Computed values

* Be2RuPt in P4/mmm, at 4 GPa: CHGNet 0.3.0 (machine-learned potential) (remark: without LO-TO splitting) highest optical phonon frequency at Γ 424 cm^-1
* aluminum antimonide (AlSb) in F-43m: PET-MAD-S 1.6 (machine-learned potential) (remark: without LO-TO splitting) highest optical phonon frequency at Γ 305 cm^-1 [observed: highest zone-centre phonon = 319 cm⁻¹ (infrared reststrahlen reflectivity)]
* MgCdS2 in R-3m, at 12 GPa: r²SCAN unit cell dimension a 3.630 angstrom, cell length c 17.82 angstrom, density 4.922 g/cc, nearest-neighbor distance averaged over all atoms 2.542 angstrom, shortest bond length from Cd to its first coordination sphere 2.623 angstrom, distance from cadmium to the furthest atom in its first coordination sphere 2.623 angstrom
* Ta2WMoS8 in Pmm2: r2SCAN+D3(BJ) mean density of states in a window of roughly ±0.4 eV centred on EF 0.320 states/eV per atom
* PtNiCu2Al4 in Pmmm: GGA-PBE distance from aluminum to the furthest atom in its first coordination sphere 3.145 angstrom
* Ga in Fmmm: PBE+D3(BJ) density 6.228 g/cc, nearest-neighbor distance averaged over all atoms 2.679 angstrom, unit cell dimension a 3.871 angstrom, cell parameter along the b axis 3.906 angstrom, cell length c 9.837 angstrom, mean Ga-site bond distance (CN = 3) 2.726 angstrom [observed: Ga (Cmce): density = 5.907 g/cm³ (at STP)]
* Sn2Al in I4/mmm: optB88-vdW (remark: doubtful) Fermi-surface average of vF 10.41 10⁵ m/s
* CoPdNi in P-3m1: GGA-PBEsol net spin moment 0.89 μB/atom
* GaB5N3Sb3 in C2, at 3 GPa: PBE+D3(BJ) distance from boron to the furthest atom in its first coordination sphere 1.531 angstrom, change in cell volume -9.077 %
* Zn3STe2 in C222, -1.2% biaxial strain in the (001) plane: GGA-PBEsol unit cell dimension a 5.763 angstrom, cell parameter along the b axis 17.23 angstrom, cell length c 5.898 angstrom, density 5.483 g/cc, nearest-neighbor distance averaged over all atoms 2.439 angstrom, shortest bond length from Zn to its first coordination sphere 2.363 angstrom
* ZrSn2GeSi2N8 in Pm, -4.5% uniaxial strain along [001]: LDA effective mass of electrons 0.30 mₑ
* SnGeBi4Se8, ultrathin sheet, +0.5% biaxial strain in its plane: vdW-DF-cx (remark: doubtful) electron work function 5.73 eV
* BiSbSeTe2, sheet: r²SCAN calculated minimum direct energy gap 1.237 eV
* CdZn3S4 in Cm, at 12 GPa: GGA-PBE cell volume per atom 18.8 Å³ per atom
* orthorhombic gadolinium scandate, +1.5% uniaxial strain along [100]: GGA-PBE hole conductivity effective mass (directional harmonic mean) 1.016 mₑ, largest on-site spin moment 6.776 Bohr magnetons, strain energy Es 1.923 meV/atom, σ (uniaxial, tension positive) 3.425 GPa
* gallium selenide (GaSe), ultrathin sheet, +1.5% uniaxial strain along a shortest lattice vector: r²SCAN strain energy Es 1.506 meV/atom, in-plane uniaxial stress (+ tensile, − compressive) 1.107 N/m, hole conductivity effective mass (directional harmonic mean) 2.698 mₑ
* Bi3Sb5 in Cm, Cm order with 58% unlike pairs: SevenNet-l3i5 (machine-learned potential) cell volume per atom 34.1 Å³ per atom
* Ti2ZrMoC4 in C2/m, +1.5% biaxial strain in the (001) plane: r²SCAN unit cell dimension a 10.53 angstrom, cell parameter along the b axis 3.183 angstrom, cell length c 5.393 angstrom, density 6.180 g/cc, nearest-neighbor distance averaged over all atoms 2.182 angstrom, shortest bond length from C to its first coordination sphere 2.147 angstrom
* K2PbAs2 in Ibam, on the lattice of K2GeAs2: r²SCAN (remark: without LO-TO splitting) highest optical phonon frequency at Γ 221 cm^-1
* scandium aluminate (ScAlO3) in C2/m, -1.5% uniaxial strain along [100]: GGA-PBEsol cell volume per atom 11.1 Å³ per atom [observed: unstrained ScAlO3 (Pnma): volume = 9.30 Å³/atom (diffraction)]
* KMnH3 in Pm-3m, spins alternating (001) planes: GGA-PBE (remark: doubtful: it includes the strain energy of another functional's geometry) energy relative to the FM-initialized state -54.14 meV per Mn atom
* Ga2InN3 in P-3m1: GGA-PBEsol cell volume per atom 10.5 Å³ per atom
* Sc2Os2O7 in Fd-3m: SevenNet-0 (machine-learned potential) heat of formation -2.04 eV/atom
* Pt4TiSi3 in Pm: GGA-PBEsol cell volume per atom 15.4 Å³ per atom